| Crystal | Symmetry | measured | Theory | Mean atomic volume [Å³/atom] |
|---|---|---|---|---|
| IrTeF7 | C2 | - | r²SCAN+rVV10 | 13.3 |
| titanium sulfide (Ti2S) | P-62m | Ti2S (Pnnm): volume 14.72 Å³/atom (diffraction) | r²SCAN | 14.2 |
| AlVSeS3 | C2/m | - | r²SCAN+rVV10 | 21.5 |
| Ba3RuO5 | Immm | - | r²SCAN | 16.7 |
| Ra4AcThMo2O12 | P2/m | - | HSE | 16.6 |
| ScGa3O3 | C2/m | - | r²SCAN | 14.3 |
| Ir-Cu compound Ir3Cu5 | Cmmm | - | r²SCAN | 12.7 |
| ZrMnP2S | Pbcm | - | r²SCAN+rVV10 | 17.2 |
| SrFe4V2O12 | R-3 | - | r²SCAN+U | 11.6 |
| V5Pd4Au6 | C2/m | - | r²SCAN | 15.7 |
| titanium tungsten silicide (TiW3Si2) | P3212 | - | r²SCAN | 14.5 |
| Zr-Ta-Zn compound ZrTa2Zn | P4/nmm | - | r²SCAN | 18.2 |
| zinc indium oxide (Zn3In2O4) | P-3m1 | - | r²SCAN | 14.3 |
| chromium nickel silicide (CrNiSi2) | P21 | - | r²SCAN | 11.5 |
| molybdenum fluoride (MoF5) | C2/m | - | r²SCAN+U+rVV10 | 13.1 |
| Fe-Co-Ga compound Fe3Co2Ga3 | R3m | - | r²SCAN | 12.1 |